## AlBN2 (R3m, #160), +0.75% [1-100]/[0001] shear strain
GW (G0W0@PBEsol) results
calculated band gap: 4.1 eV

## full-Heusler NbFe2Al (Fm-3m), -1% biaxial strain in the (110) plane
hybrid DFT (HSE06) results
calculated band gap: 1.0 eV

## YIn3N4 (P-43m, #215)
DFT (PBEsol) results
calculated band gap: 0.6 eV

## GaAl4N2As3 (R3m, #160)
DFT (r2SCAN) results
calculated band gap: 0.0 eV

## ordered Mg0.75Zn0.25Se (P-43m, #215)
DFT (r2SCAN) results
calculated band gap: 2.8 eV

## Hg4SSe2Te (R3m), on the lattice of Cd4SSe2Te
HISS+SOC results
calculated band gap: 0.0 eV

## Li2CaTiO4 (I-42m)
DFT (PBEsol) results
calculated band gap: 4.4 eV

## HfTi2InC (P4/mmm, #123)
r²SCAN+SOC results
calculated band gap: 0.0 eV

## Hf3TaC4 (Pmmm, #47)
optB88-vdW results
calculated band gap: 0.0 eV

## Ta2NbPt (P4/mmm, #123)
DFT (PBEsol) results
calculated band gap: 0.0 eV

## NaTlI2 (R3m, #160)
DFT (r2SCAN) results
calculated band gap: 2.9 eV

## GaAlN2 (I-42d)
DFT-LDA results
calculated band gap: 3.0 eV

## Mg2Cd2HgTe5 (R3m, #160), (0001)-plane biaxial strain: -3.6%
HSEsol+SOC results
calculated band gap: 1.0 eV

## Ag2Al2Se2TeS (P1, #1)
DD-r²SCANH results
calculated band gap: 2.8 eV

## FrAu3S2 (P-3m1, #164)
DD-RSH-CAM+SOC results
calculated band gap: 3.5 eV

## ordered AlP0.25As0.75 (C2/m, #12)
r²SCAN+SOC results
calculated band gap: 0.0 eV

## SnNBr (P4/nmm, #129)
DFT (PBEsol) results
calculated band gap: 0.0 eV

## RuPt (Pmma, #51), with the lattice vectors of FePt
PBEsol+DMFT results
calculated band gap: 0.0 eV

## ordered Mg0.25Cd0.75S (P3m1, #156), +3% strain applied along the [0001] axis
LDA (VWN) results
calculated band gap: 1.1 eV

## CuNbO3 (C2/m, #12), (001)-plane biaxial strain: +2%
evGW0@r²SCAN results
calculated band gap: 2.5 eV
measured: unstrained CuNbO3 (C2/m): optical gap = 2.0 eV (at an unstated temperature)

## α-Ti (P63/mmc), -1.6% uniaxial strain along [1-100]
hybrid DFT (HSE06) results
calculated band gap: 0.0 eV
measured: unstrained Ti (P63/mmc): band gap = 0 eV (a metal, no gap)

## Ga2Se2Te (I41md, #109)
DFT (r2SCAN) results
calculated band gap: 2.1 eV

## Hf2TaNbN4 (P3m1, #156)
rev-vdW-DF2 results
calculated band gap: 0.0 eV

## ordered Ge0.25Si0.75 (R3m, #160), (0001)-plane biaxial strain: +0.8%
GLLB-SC results
calculated band gap: 0.9 eV